DFT results

When barium tetragermanate [P-6c2, no. 188] is calculated with r²SCAN, the calculated band gap is 3.74 eV.
When LiAgO2 [P21/c, no. 14] is calculated with r2SCAN+rVV10, the calculated band gap is 0.99 eV.
We ran HSE06 on PbVO3Br [Pca21, no. 29] and found that its calculated band gap is 2.25 eV.
We ran r2SCAN+rVV10 on (H3O)Cl [R3m, no. 160] and found that its calculated band gap is 5.91 eV.
When Al4As2Se3 [Imm2, no. 44] is calculated with HSE06, the calculated band gap is 2.11 eV.
We ran DD-r2SCANH with spin-orbit coupling on MgZnO2 [R-3m, no. 166] and found that its calculated band gap is 5.97 eV. As measured, Mg0.5Zn0.5O (alloy) has a band gap of 4.5 eV (film).
We ran HSE06+D3 on Nb2TeSe2O12 [C2, no. 5] and found that its calculated band gap is 4.18 eV.
We ran r²SCAN on ThSn(PO4)2 [P21, no. 4] (ISPIN = 1) and found that its calculated band gap is 3.66 eV.
When HfWAs4 [Cm, no. 8] is calculated with r2SCAN+rVV10, the calculated band gap is 0.00 eV.
We ran HSE06 on ThIF3 [Pnma] and found that its calculated band gap is 3.72 eV.
We ran r²SCAN on Hf5Sn2N4 [P-3m1, no. 164] and found that its calculated band gap is 0.00 eV.
We ran HSE06 on HfSeS [P2/m, no. 10] and found that its calculated band gap is 1.48 eV.
When cesium tellurite [P321, no. 150] is calculated with HSE06, the calculated band gap is 4.71 eV.
When LaPd5 [P6/mmm, no. 191] is calculated with r²SCAN, the calculated band gap is 0.00 eV.
When HfGeSe [P4/nmm, no. 129] is calculated with r2SCAN+rVV10, the calculated band gap is 0.00 eV.
We ran r2SCAN+rVV10 on niobyl phosphate [P4/n, no. 85] and found that its calculated band gap is 3.88 eV.
When Cs3YAs2 [Ibam] is calculated with HSE06, the calculated band gap is 1.35 eV.
When Ra2ScRh3 [Immm, no. 71] is calculated with r²SCAN, the calculated band gap is 0.00 eV.
We ran r2SCAN+rVV10 on Pb2(BO3)Br [P321, no. 150] and found that its calculated band gap is 3.62 eV. In experiments on Pb2(BO3)Br (P321), the band gap is 3.33 eV (UV absorption edge).
When Al2TeO6 [Fddd] is calculated with HSE06, the calculated band gap is 4.56 eV.
We ran r2SCAN+U on Ca3CoScO6 [R-3c, no. 167] and found that its calculated band gap is 3.24 eV.
We ran HSE06 on BiCdO2Cl [P21/m, no. 11] and found that its calculated band gap is 4.17 eV.
When CuTaTc2S4 [P-1, no. 2] is calculated with r²SCAN, the calculated band gap is 0.71 eV.
When Rb6B16N16Te3 [P312] is calculated with HSE06, the calculated band gap is 2.40 eV.
When BaAg2S2 [I41/amd, no. 141] is calculated with HSE06, the calculated band gap is 3.12 eV.
When ThHfTe2F4 [P4mm, no. 99] is calculated with HSE06, the calculated band gap is 2.01 eV.
When KBaBiO4 [I4mm, no. 107] is calculated with DD-r2SCANH with spin-orbit coupling, the calculated band gap is 3.37 eV.
We ran HSE06 on SrSnS3 [Pnma, no. 62] and found that its calculated band gap is 1.58 eV.
We ran r²SCAN on Pt2InSn2 [P-3m1, no. 164] and found that its calculated band gap is 0.00 eV.
When CuBS2 [Pna21] is calculated with HSE06, the calculated band gap is 3.31 eV. In the lab, CuBS2 (I-42d) shows a band gap of 3.61 eV (powder, UV-Vis diffuse reflectance).
When neodymium oxytelluride [I4/mmm, no. 139] is calculated with r²SCAN (remark: 4f levels left out), the calculated band gap is 1.98 eV.
When zinc indium telluride [I-4, no. 82] is calculated with HSE06+D3, the calculated band gap is 1.83 eV. As measured, ZnIn2Te4 (I-4) has a band gap of 1.4 eV (indirect, photoconductivity).